Calculations on Sr(Cs) in tetragonal CsKF₂ (cesium potassium fluoride) (No. 123) (substituted fraction x = 1/8) with DFT-PBE yield a cell length a of 4.134 Å, a c-axis lattice parameter of 5.819 Å, a mean dopant-site bond length (CN = 6) of 2.485 Å and an atomic volume change ΔΩ/Ω0 of -0.137 %.

With PBE+D3(BJ), we obtain for Bi(Sn) in orthorhombic tin monoxide (No. 31) (with 25% bismuth) a cell length a of 3.592 Å, a b-axis length of 5.754 Å, a c-axis lattice parameter of 3.446 Å, a mean dopant-site bond length (CN = 3) of 2.284 Å and an atomic volume change ΔΩ/Ω0 of -4.976 %.

Calculations on rock-salt aluminum arsenide with DFT (r2SCAN) yield a cell length a of 5.259 Å, a calculated density of 4.653 g cm⁻³, a ⟨dNN⟩ of 2.630 Å and a separation of the closest pair of atoms of 2.630 Å. Measurements on AlAs (phase not stated) find a density of 3760 kg/m³, or 3.76 g/cm³ (4 K).

With DFT-PBE, we obtain for tetragonal In₂GaSb₃ (indium gallium antimonide) (No. 119) a cell length a of 4.582 Å, a c-axis lattice parameter of 19.43 Å, a calculated density of 5.412 g cm⁻³, a ⟨dNN⟩ of 2.786 Å and a separation of the closest pair of atoms of 2.730 Å.

Calculations on Ti4InAlC2 (P-6m2) (under -1.5% of biaxial strain in the (0001) plane) with DFT-PBEsol yield a cell length a of 3.029 Å and a c-axis lattice parameter of 13.91 Å.

With rev-vdW-DF2, we obtain for W(V) in hexagonal SbVSe₄ (No. 187) (ε_biaxial = +2%, strain plane (0001) in the ordered-cell basis, doping level 1/4) a cell length a of 3.538 Å, a c-axis lattice parameter of 12.98 Å, a mean dopant-site bond length (CN = 6) of 2.577 Å and an atomic volume change ΔΩ/Ω0 of 0.049 %.

With DFT (r2SCAN), we obtain for Pb substituting for Al in NbWAlC (P63mc) (1 in 8) a cell length a of 3.075 Å, a c-axis lattice parameter of 13.74 Å, a mean dopant-site bond length (CN = 12) of 2.983 Å and an atomic volume change ΔΩ/Ω0 of 1.851 %.

With DFT-PBE, we obtain for tetragonal HfZrGe₂O₈ (No. 82) a cell length a of 4.912 Å, a c-axis lattice parameter of 10.65 Å, a calculated density of 7.021 g cm⁻³, a ⟨dNN⟩ of 1.862 Å and a mean nearest-neighbour (NN) distance of germanium for a coordination number of 4 of 1.805 Å.

Calculations on 3R-calcium disilicide (at a (0001) biaxial strain of -1.2%) with DFT-PBEsol yield a cell length a of 3.764 Å and a c-axis lattice parameter of 15.75 Å. Experimentally, unstrained CaSi2 (3-layer polytype, R-3m) has a = 3.825, c = 15.882 Å (powder X-ray diffraction).

With DFT-PBEsol, we obtain for Mg6CdZnO8 (P4/mmm) a cell length a of 4.325 Å and a c-axis lattice parameter of 8.581 Å.

With DFT-PBEsol, we obtain for Cu(Co) in orthorhombic cobalt monophosphide (No. 62) (substituted fraction x = 1/16) a cell length a of 5.015 Å, a b-axis length of 3.246 Å, a c-axis lattice parameter of 5.500 Å, a mean dopant-site bond length (CN = 10) of 2.457 Å and an atomic volume change ΔΩ/Ω0 of 1.159 %.

Calculations on Ga(Al) in tetragonal ruthenium aluminide (No. 123) (doped with 25% gallium and biaxially strained by +3% in the (001) plane) with DFT-PBEsol yield a cell length a of 3.065 Å, a c-axis lattice parameter of 2.901 Å, a mean dopant-site bond length (CN = 14) of 2.781 Å and an atomic volume change ΔΩ/Ω0 of 0.008 %.

With DFT-PBE, we obtain for Pt(Ni) in cubic nickel (No. 225) (substituted fraction x = 1/27) a cell length a of 3.541 Å, a mean dopant-site bond length (CN = 12) of 2.541 Å and an atomic volume change ΔΩ/Ω0 of 2.092 %.

With DFT-PBEsol, we obtain for a (10-10)-oriented film of Ag₃In intermetallic (slab thickness of about 8 Å) a cell length a of 3.009 Å, a b-axis length of 9.253 Å, a ⟨dNN⟩ of 2.828 Å and a z_max − z_min of the atomic positions of 6.035 Å.

Calculations on N substituting for O (site 4 of 6) in W3MoO12 (P4) (4.17% N) with DFT-PBE yield a cell length a of 5.312 Å, a c-axis lattice parameter of 8.086 Å, a mean shortest interatomic distance from the doping site of 1.789 Å and an atomic volume change ΔΩ/Ω0 of 0.355 %.

With DFT-PBEsol, we obtain for Co substituting for Na in rock-salt NaF (Fm-3m) (1 in 16) a cell length a of 4.615 Å, a mean dopant-site bond length (CN = 6) of 2.253 Å and an atomic volume change ΔΩ/Ω0 of -1.098 %.

With DFT-PBE, we obtain for elpasolite cesium silver bismuth chloride a cell length a of 10.94 Å. In the lab, it shows a = 10.775 Å (powder X-ray diffraction at room temperature).

Calculations on Cl(O) (next to 2 Nb) in orthorhombic niobium pentoxide (No. 59) (with 5% chlorine) with DFT-PBEsol yield a cell length a of 3.845 Å, a b-axis length of 13.44 Å, a c-axis lattice parameter of 3.848 Å, a mean dopant-site bond length (CN = 2) of 2.423 Å and an atomic volume change ΔΩ/Ω0 of 2.149 %.

With PBE+D3(BJ), we obtain for As(S) (next to 3 Re) in hexagonal SnReS₄ (tin rhenium sulfide) (No. 187) (substituted fraction x = 1/16) a cell length a of 3.411 Å, a c-axis lattice parameter of 11.65 Å, a mean dopant-site bond length (CN = 3) of 2.605 Å and an atomic volume change ΔΩ/Ω0 of -0.348 %.

With DFT-PBEsol, we obtain for trigonal In₂Ga₂Al₂Sb₅As (No. 156) (well-separated dopants) a cell length a of 8.776 Å, a c-axis lattice parameter of 10.71 Å and a d_min(As–As) of 6.159 Å.

With DFT-PBEsol, we obtain for GaAlInP3 (P3m1) a cell length a of 3.956 Å, a c-axis lattice parameter of 9.705 Å, a calculated density of 3.844 g cm⁻³, a ⟨dNN⟩ of 2.385 Å and a separation of the closest pair of atoms of 2.346 Å.

Calculations on Ge substituting for Ga in Ir4In5Ga3 (P-43m) (1 in 6) with DFT (r2SCAN) yield a cell length a of 6.190 Å, a mean dopant-site bond length (CN = 4) of 2.603 Å and an atomic volume change ΔΩ/Ω0 of -0.027 %.

Calculations on Ga(Al) (next to 8 Al, 1 Nb, 1 Ti and 2 W) in orthorhombic TiNbW₂Al₁₂ intermetallic (No. 69) (substituted fraction x = 1/24) with DFT-PBEsol yield a cell length a of 7.582 Å, a b-axis length of 7.615 Å, a c-axis lattice parameter of 16.78 Å, a mean dopant-site bond length (CN = 12) of 2.785 Å and an atomic volume change ΔΩ/Ω0 of -0.145 %.

With PBE+D3(BJ), we obtain for trigonal zirconium diselenide (No. 164) (at a (0001) biaxial strain of +0.75%) a cell length a of 3.768 Å and a c-axis lattice parameter of 6.017 Å. In experiments on unstrained ZrSe2 (octahedral, P-3m1), a = 3.77, c = 6.138 Å (metal-rich sample).

Calculations on CaCu5-type LaNi5 (P6/mmm) with DFT-PBE yield a cell length a of 5.001 Å and a c-axis lattice parameter of 3.984 Å. As measured, it has a = 5.013, c = 3.986 Å (CaCu5 type, 298 K, X-ray diffraction).

With DFT-PBEsol, we obtain for cubic Cs₂CdPbF₆ (cesium cadmium lead fluoride) (No. 225) a cell length a of 9.271 Å.

Calculations on R8 Ge (R-3) with DFT-PBEsol yield a cell length a of 9.847 Å and a c-axis lattice parameter of 5.859 Å.

Calculations on Ga(Ge) (next to 1 S and 2 Se) in monoclinic SnGe₃SSe₃ (No. 6) (substituted fraction x = 1/12) with r2SCAN+rVV10 yield a cell length a of 4.567 Å, a b-axis length of 3.832 Å, a c-axis lattice parameter of 10.93 Å, a mean dopant-site bond length (CN = 3) of 2.463 Å and an atomic volume change ΔΩ/Ω0 of 0.102 %.

With DFT-PBE, we obtain for Al(As) in lautite (CuAsS) (substituted fraction x = 1/8) a cell length a of 11.38 Å, a b-axis length of 3.879 Å, a c-axis lattice parameter of 5.405 Å, a mean dopant-site bond length (CN = 4) of 2.448 Å and an atomic volume change ΔΩ/Ω0 of -0.451 %.

Calculations on demicheleite-(Cl) (BiSCl) (Pnma) with PBE+D3(BJ) yield a cell length a of 7.776 Å, a b-axis length of 3.988 Å and a c-axis lattice parameter of 9.778 Å. In the lab, BiSCl (Pnma) shows a = 7.751, b = 3.995, c = 9.992 Å (diffraction, on the paper's own axes).

With r2SCAN+D3(BJ), we obtain for Cl(S) in trigonal Hf₂SSe₂Te (No. 156) (with 25% chlorine) a cell length a of 3.752 Å, a c-axis lattice parameter of 12.60 Å, a mean dopant-site bond length (CN = 3) of 2.694 Å and an atomic volume change ΔΩ/Ω0 of -0.181 %.

With rVV10, we obtain for Ta(W) in monoclinic WMoTe₄ (tungsten molybdenum telluride) (No. 11) (substituted fraction x = 1/4) a cell length a of 6.447 Å, a b-axis length of 3.572 Å, a c-axis lattice parameter of 14.00 Å, a mean dopant-site bond length (CN = 8) of 2.865 Å and an atomic volume change ΔΩ/Ω0 of -0.537 %.